We ran DFT-HSE06 on LaZrO2N (No. 62) and found that its calculated band gap is 2.84 eV. When it is measured, the band gap is 2.8 eV.
We ran DFT-HSE06 on Yb2AlTaO6 (No. 14) and found that its calculated band gap is 2.12 eV.
We ran DFT-HSE06 on V2MoO8 (No. 8) and found that its calculated band gap is 2.35 eV.
When HoYO3 (R32) is calculated with DFT-HSE06 (remark: 4f levels left out), the calculated band gap is 5.99 eV.
When CsAu2P (No. 166) is calculated with r2SCAN+rVV10, the calculated band gap is 1.52 eV.
When gallium monoxide (No. 194) is calculated with DFT-HSE06, the calculated band gap is 2.28 eV.
When V2Zn4O (No. 166) is calculated with DFT-HSE06, the calculated band gap is 0.00 eV.
When AcAuUO6 (I-4) is calculated with DFT-HSE06, the calculated band gap is 3.27 eV.
When Sr2MnSbO6 (I4/mmm) is calculated with DFT-HSE06, the calculated band gap is 1.19 eV.
We ran DFT-HSE06 on ScGaI6 (No. 146) and found that its calculated band gap is 2.08 eV.
We ran r2SCAN+rVV10 on LaCoB (No. 129) and found that its calculated band gap is 0.00 eV.
When IrTe6Cl3 (No. 167) is calculated with r2SCAN+rVV10, the calculated band gap is 1.27 eV.
We ran DFT-HSE06 on ν-dysprosium borate (remark: 4f levels left out) and found that its calculated band gap is 7.26 eV.
When CsNaCu2Se2 (P-3m1) is calculated with DFT-r2SCAN, the calculated band gap is 0.61 eV.
When LiMgF3 (R3c) is calculated with DFT-HSE06, the calculated band gap is 10.02 eV.
We ran HSE06 with spin-orbit coupling on Na3CuC4 (No. 160) and found that its calculated band gap is 3.52 eV.
We ran DFT-HSE06 on Be3NbN3 (P-6m2) and found that its calculated band gap is 2.00 eV.
We ran DFT-r2SCAN on NbNBr (No. 59) and found that its calculated band gap is 0.00 eV.
When CsNaHg2S3 (No. 25) is calculated with G0W0 with spin-orbit coupling, the calculated band gap is 1.85 eV.
When CsTlSiO4 (No. 9) is calculated with DFT-PBE, the calculated band gap is 1.76 eV.
When nordenskiöldine (CaSn(BO3)2) is calculated with DFT-HSE06, the calculated band gap is 5.91 eV.
We ran DFT-HSE06 on LiAgO2 (No. 98) and found that its calculated band gap is 2.12 eV.
When RhCu2 (I4/mmm) is calculated with DFT-r2SCAN, the calculated band gap is 0.00 eV.
We ran DFT-HSE06 on RbGdTeS (No. 59) and found that its calculated band gap is 2.48 eV.
We ran DFT-r2SCAN on CsHg2F6 (No. 123) and found that its calculated band gap is 0.00 eV.
When Rb2AgTaTe4 (No. 70) is calculated with r2SCAN+rVV10, the calculated band gap is 1.68 eV.
When lithium monosilicide (No. 88) is calculated with DFT-HSE06, the calculated band gap is 0.22 eV.
When SrAlNbO5 (No. 15) is calculated with an optimally tuned hybrid with spin-orbit coupling, the calculated band gap is 5.66 eV.
We ran DFT-HSE06 on Ba2AuBi (No. 139) and found that its calculated band gap is 0.42 eV.
When NiPdF6 (No. 148) is calculated with DFT-HSE06, the calculated band gap is 3.09 eV.
When La2PdSe4 (No. 139) is calculated with r2SCAN+rVV10, the calculated band gap is 0.50 eV.
When DySeF (No. 129) is calculated with DFT-HSE06 (remark: 4f levels left out), the calculated band gap is 1.76 eV.